1. ordered Ta0.75Nb0.25C in Pmm2, uniaxially strained by +0.5% along [001]: PET-MAD-S 1.6 (machine-learned potential) volume 11.6 Å³/atom
2. GeO8Pb2Si in Cmm2, ε_biax = +1.5% in the (010) plane, all other strains zero: HSE06 theoretical smallest direct gap 0.902 eV
3. AlCoFe2 in P4/mmm, applied [110]–[001] shear of +1.5%: PBEsol net magnetic moment 1.36 μB/atom
4. CdS2Sn in R3m, uniaxially strained by -1.5% along [1-100]: PBE+D3(BJ) (remark: doubtful) mean electronic relative permittivity 9.297, long-wavelength refractive index (mean over directions) 3.049
5. ordered PdGe0.5Si0.5 in P4/mmm: PBE volume 15.1 Å³/atom
6. ordered In0.5Ga0.5N in P3m1: GW (G0W0 from PBE) theoretical band gap 0.72 eV; vs lab value: In0.5Ga0.5N (alloy, wurtzite, P63mc): band gap 1.75 eV (film, 295 K, optical absorption)
7. O8ScSi2Ta in I-4m2, biaxial ε∥ = +0.75%, (110) plane: PBEsol lowest optical phonon at the zone centre (negative if imaginary) 137.7 cm⁻¹, mean electronic relative permittivity 4.410, long-wavelength refractive index (mean over directions) 2.100
8. Br4FeMn, two-dimensional crystal, uniaxially strained in-plane by +4%, normal to a shortest lattice vector, remaining dimensions unchanged: MACE-MPA-0 (machine-learned potential) energy relative to the unstrained cell 6.247 meV/atom, uniaxial stress, positive in tension 1.119 N/m
9. Mn3Sn in P6_3/mmc, AFM, alternating (0001) planes: LAK net magnetic moment 0.00 μB/atom
10. BC2N in P222_1, uniaxially strained by +2% along [001]: PBEsol (remark: without LO-TO splitting) highest zone-center phonon frequency 1226 cm-1
11. CoMnOS in Cm, uniaxially strained by +1% along [010]: PBE+D2 largest spin moment on one atom 3.623 μB
12. AuBiCs2I6 in P4/mmm: MACE-MPA-0 (machine-learned potential) shear modulus (Hill average) 7.04 GPa, Young's modulus (Hill average) 18.27 GPa, elastic constant C11 43.51 GPa, elastic constant C12 10.63 GPa, elastic constant C13 8.94 GPa, elastic constant C33 13.32 GPa
13. TaTi in Cmmm, uniaxially strained by -0.8% along [100]: r²SCAN theoretical band gap 0.00 eV
14. Zn2SeTe in Pm, -2.25% biaxial strain in the (001) plane, other dimensions held: PBEsol hole mass (harmonic mean over directions) 0.209 m_e, energy relative to the unstrained cell 12.64 meV/atom, mean in-plane stress, positive in tension -3.467 GPa
15. MnPt in P4/mmm: PBEsol volume 14.0 Å³/atom; vs lab value: volume 14.66 Å³/atom (diffraction)
16. AlIn2O6Y in R3, uniaxially strained by -0.8% along [0001]: SCAN mean electron effective mass 0.33 m_e